| Compound | Symmetry | Case | Functional | Volume [Å³/atom] | experiment |
|---|---|---|---|---|---|
| beta-Si3N4 | P63/m | started as P63/m | SevenNet-l3i5+D3(BJ) (machine-learned potential) | 10.4 | volume = 10.39 Å³/atom (150 K, diffraction) |